## orthorhombic Ti1 W3 in Immm
DFT-r2SCAN results
lattice parameter a: 3.160 Å
unit-cell edge length b: 4.460 Å
unit-cell parameter c: 9.028 Å
density: 15.64 g/cm3
mean NN distance: 2.715 Å

## orthorhombic C1 O2 in Pbcn, at 1.5 GPa
HSE06+D3 results
lattice parameter a: 4.635 Å
unit-cell edge length b: 6.119 Å
unit-cell parameter c: 5.692 Å
density: 1.811 g/cm3
mean NN distance: 1.161 Å
shortest O–neighbor distance in the first coordination shell: 1.161 Å
measured: C1 O2 (dry ice, Pa-3) at ambient pressure: density = 1560 kg/m³, or 1.56 g/cm³

## monoclinic AgCNS, +1.5% [100] uniaxial strain
DFT-r2SCAN results
lattice parameter a: 8.790 Å
unit-cell edge length b: 8.054 Å
unit-cell parameter c: 8.102 Å
density: 3.855 g/cm3
mean NN distance: 1.526 Å
shortest S–neighbor distance in the first coordination shell: 1.639 Å
measured: AgCNS (C2/c): a = 8.774, b = 7.972, c = 8.182 Å (X-ray diffraction, on the paper's own axes); unstrained AgCNS (C2/c): density = 4 g/cm³

## rutile VO2 in P42/mnm, +1.2% uniaxial strain along [110]
DFT-r2SCAN results
lattice parameter a: 4.573 Å
unit-cell parameter c: 2.826 Å
density: 4.662 g/cm3
mean NN distance: 1.914 Å
shortest O–neighbor distance in the first coordination shell: 1.910 Å
longest O–X distance (X = first-shell neighbor): 1.955 Å
measured: unstrained VO2 (rutile, P42/mnm): a = 4.55, c = 2.86 Å (high-temperature phase, above 68 C); unstrained VO2 (tetragonal, P42/mnm): density = 4.65 g/cm³ (theoretical density)

## monoclinic Cs1 Cu2 Rb3 Sn2 in Pm
DFT-PBEsol results
lattice parameter a: 6.206 Å
unit-cell edge length b: 6.721 Å
unit-cell parameter c: 7.969 Å
density: 4.086 g/cm3
mean NN distance: 3.070 Å
lattice angle β of the conventional cell: 112.9 °

## triclinic Cr10 Re1 W1 in P-1
DFT-r2SCAN results
lattice parameter a: 4.785 Å
unit-cell edge length b: 5.787 Å
unit-cell parameter c: 6.307 Å
density: 10.20 g/cm3
mean NN distance: 2.466 Å
shortest Re–neighbor distance in the first coordination shell: 2.531 Å

## rhombohedral Cs1 I3 In1 in R-3, (0001) in-plane biaxial strain of +1.5%
DFT-PBEsol results
lattice parameter a: 8.650 Å
unit-cell parameter c: 20.43 Å
density: 4.731 g/cm3
mean NN distance: 3.225 Å
shortest Cs–neighbor distance in the first coordination shell: 4.088 Å
longest Cs–X distance (X = first-shell neighbor): 4.562 Å

## trigonal Al3 Ga1 N2 P2 in P3m1
DFT-r2SCAN results
lattice parameter a: 3.501 Å
unit-cell parameter c: 11.54 Å
density: 3.264 g/cm3
mean NN distance: 2.062 Å

## rhombohedral Bi1 Cu1 In2 in R3m, (0001) in-plane biaxial strain of -1.2%
DFT-r2SCAN results
lattice parameter a: 4.333 Å
unit-cell parameter c: 18.09 Å
density: 8.507 g/cm3
mean NN distance: 2.733 Å
shortest Bi–neighbor distance in the first coordination shell: 2.821 Å
longest Bi–X distance (X = first-shell neighbor): 3.226 Å

## rhombohedral Fe6 N2 Si3 in R-3m, at 6 GPa
DFT-PBEsol results
lattice parameter a: 3.380 Å
unit-cell parameter c: 36.97 Å
density: 6.094 g/cm3
mean NN distance: 1.899 Å
Si-site bond distance averaged over the first neighbor shell: 2.242 Å

## monoclinic Cd1 Cu2 Se3 Sn1 Te1 in Cm
DFT-r2SCAN results
lattice parameter a: 8.442 Å
unit-cell edge length b: 8.409 Å
unit-cell parameter c: 7.181 Å
density: 5.782 g/cm3
mean NN distance: 2.496 Å

## orthorhombic Bi1 Sc5 Se4 in Immm, (001) in-plane biaxial strain of +1%
DFT-r2SCAN results
lattice parameter a: 3.983 Å
unit-cell edge length b: 5.656 Å
unit-cell parameter c: 19.53 Å
density: 5.659 g/cm3
mean NN distance: 2.745 Å
shortest Bi–neighbor distance in the first coordination shell: 2.828 Å